Formula; Symmetry; Case; observed; Functional; Remark; Volume per atom [Å^3/atom]
BiGaRbH; P3m1; -; -; HSE06; -; 28
CuK5O4; C2/m; -; -; MACE-MPA-0 (machine-learned potential); -; 20
Mg2SiO4; Fd-3m; -; volume 9.36 Å³/atom (diffraction); r2SCAN+D4; -; 9
gold (Au); -; uniaxially strained by -0.75% along [111]; unstrained Au (Fm-3m): volume 16.96 Å³/atom (diffraction); PBEsol; -; 17
HfCuLiBr6; R3; -; -; r²SCAN; -; 28
Al3Cu3NbTa; P4mm; ε_biax = +1.5% in the (001) plane; -; r²SCAN; -; 15
Ta3N5; Cmcm; +2.25% biaxial strain in the (010) plane; unstrained Ta3N5 (Cmcm): volume 12.73 Å³/atom (diffraction); PBEsol; -; 13
bismuth niobate (BiNbO4); Pbcn; -; BiNbO4 (P-1): volume 13.55 Å³/atom (diffraction); PBEsol; -; 14
Ag2Au2Mg4SrBa; Amm2; -; -; SCAN+rVV10; -; 24
Pb5C2Ge3; Cm; -; -; LDA; -; 24
Cd2GaAlZn4Ba2; Amm2; -; -; PBEsol; -; 23
Cu2CdTiS2Te2; Fmm2; at 2 GPa; -; HSE06; -; 24
BeCN2; I-4m2; uniaxially strained by +2% along [001]; -; r²SCAN; -; 10
CaGa2S3Se; P1; -; -; r²SCAN; -; 24
MoVN; P4/nmm; -; -; MS-B86bl; -; 11
NbCuZn2; Cmmm; -; -; BEEF-vdW; -; 15
MoSiGe; P3212; +0.75% biaxial strain in the (0001) plane; -; r2SCAN+D3(BJ)-ATM; -; 14
SrSe2; C2/c; -; -; OFR2; -; 28
Al2CO; P-4m2; -; -; mBEEF; -; 11
TaZrN2; P-3m1; -; -; r²SCAN; -; 12
cobalt metaborate (CoB2O4); C2/c; -; -; PBEsol+U; not the ground state; 8
CdCa3O4; Pmmm; ε_biax = -1.5% in the (001) plane; -; PET-OMAD-S+D3(BJ) (machine-learned potential); -; 13
MnFeCoSn; Pmmm; -; -; OFR2; -; 13
AlGa2P2Sb; I-4m2; -; -; PET-OMAD-S (machine-learned potential); -; 23